First-principles data

r2SCAN predicts that RhFe3O (Pm-3m, cubic) has a magnetic polarization J of 1.92 T and a spin polarisation P(E_F) of -75 %.
r2SCAN gives Sn7Cr8La21C12 (R3m, rhombohedral) a closest Cr–C contact distance of 1.92 Å, a closest La–C contact distance of 2.56 Å and a closest La–Sn contact distance of 3.39 Å.
r2SCAN predicts that PtRu2Ta (P4/mmm, tetragonal) has an E_f of -0.50 eV/atom.
r2SCAN predicts that Zr6FeSe2 (Pnnm) has a net magnetization of 0.00 μ_B/atom.
r2SCAN+rVV10 gives Bi3Au (P21/m, monoclinic) an E_f of 0.07 eV/atom.
r2SCAN+U+rVV10 shifted to the HSE06 gap predicts that AuFe2CsBr8 (C2/m, monoclinic) has a long-wavelength index of refraction of 2.00, an electronic dielectric constant of 3.99, a n at 589 nm of 2.30, a long-wavelength Δn of 0.120, a double refraction for 589 nm light of 0.316 and an energy at which direct absorption first reaches 1 per micrometre of 2.22 eV.
r2SCAN gives SnMgCa (Pnma, orthorhombic) a V/N of 26.9 A^3/atom. As measured, SnMgCa (Pnma) has a volume of 26.68 Å³/atom (diffraction).
r2SCAN gives Y2Rh5B4 (Fmmm) an Y-site V_zz of 7.38 ×10²¹ V/m², an Y-site field-gradient asymmetry parameter of 0.90, a B-site V_zz of 0.74 ×10²¹ V/m², a B-site field-gradient asymmetry parameter of 0.78, a magnitude of e²qQ/h at the B site of 0.730 MHz and a highest NQR transition frequency for B of 0.400 MHz.